Computed values

With MACE-MPA-0 (machine-learned potential), we obtain for SrNb2O6 (Pmma) an average volume per atom of 14.1 A^3/atom. Experiment gives SrNb2O6 (P21/c) a volume of 13.18 Å³/atom (diffraction).

Calculations on Nb₅Mn (P4/mmm, No. 123) with r2SCAN yield an average volume per atom of 16.7 A^3/atom.

With MACE-MPA-0 (machine-learned potential), we obtain for Co4IrPtNi2Al8 (Fmm2) an average volume per atom of 12.4 A^3/atom.

With PBEsol, we obtain for Sr₃NiO₄ (R-3c, No. 167) an average volume per atom of 15.2 A^3/atom.

With r2SCAN+D3(BJ)-ATM, we obtain for Sc₂V₃Rh (R-3m, No. 166) an average volume per atom of 16.2 A^3/atom.

Calculations on ordered Hf₂Fe₂IrRhAl₀.₅In₁.₅ (Fmm2, No. 42) with r2SCAN yield an average volume per atom of 15.5 A^3/atom.

Calculations on W3Mo3Pt2 (P-4m2) with PET-OMat-S (machine-learned potential) yield an average volume per atom of 15.7 A^3/atom.

With TM, we obtain for TiPt₂Al (Fm-3m, No. 225) an average volume per atom of 15.0 A^3/atom.

With CHGNet 0.3.0 (machine-learned potential), we obtain for UOsGa₅ (P4/mmm, No. 123) (biaxially strained by +3% in the (100) plane) an average volume per atom of 18.7 A^3/atom.

Calculations on β-acetonitrile (C₂H₃N) (at a pressure of 2 GPa) with r2SCAN+D3(BJ) yield an average volume per atom of 8.4 A^3/atom. As measured, C2H3N (Cmc21) at ambient pressure has a volume of 10.74 Å³/atom (206 K, diffraction).

Calculations on Pr₂Fe₂O₃Se₂ (I4/mmm, No. 139) (biaxially strained by -3% in the (001) plane) with PBEsol yield an average volume per atom of 14.9 A^3/atom.

Calculations on Ga2AlN3 (Cm) with PBEsol yield an average volume per atom of 11.1 A^3/atom.

With PBEsol, we obtain for 4H-ZnS (relaxed from P63mc) an average volume per atom of 19.2 A^3/atom. Experimentally, it has a volume of 19.81 Å³/atom (4-layer polytype, diffraction).

Calculations on Rb3K2LiSb2 (R-3m) with PET-OMAD-S (machine-learned potential) yield an average volume per atom of 38.5 A^3/atom.

With GFN1-xTB (tight binding), we obtain for Ti₄MoCN₂ (P-6m2, No. 187) an average volume per atom of 11.9 A^3/atom.

With r2SCAN, we obtain for TiRu₂Al₅ (Pmmm, No. 47) an average volume per atom of 14.3 A^3/atom.

Calculations on Ga₂Se₃ (P6₁, No. 169) (biaxially strained by -0.5% in the (10-10) plane) with r2SCAN yield an average volume per atom of 25.2 A^3/atom. Experimentally, unstrained Ga2Se3 (Cc) has a volume of 24.56 Å³/atom (diffraction).

Calculations on Ti₆ZnSn (P4/mmm, No. 123) (biaxially strained by -1.5% in the (001) plane) with PET-MAD-S 1.6 (machine-learned potential) yield an average volume per atom of 17.0 A^3/atom.

With CHGNet 0.3.0 (machine-learned potential), we obtain for Sc₆Ru₄FeCo (P4/mmm, No. 123) an average volume per atom of 16.2 A^3/atom.

With SOGGA, we obtain for HgIn₄Sb₄Se (R3m, No. 160) an average volume per atom of 33.2 A^3/atom.

Calculations on SrMnNiGe₂ (C2, No. 5) with r2SCAN yield an average volume per atom of 19.1 A^3/atom.

With N12, we obtain for Zn3N2 (R-3c) an average volume per atom of 11.1 A^3/atom.

With r2SCAN+rVV10, we obtain for FePt3 (I4/mmm) (-0.75% biaxial strain in the (001) plane) an average volume per atom of 14.5 A^3/atom. Measurements on unstrained FePt3 (Pm-3m) find a volume of 14.42 Å³/atom (diffraction).

Calculations on ScNiC2 (P4/nmm) with WC yield an average volume per atom of 10.1 A^3/atom.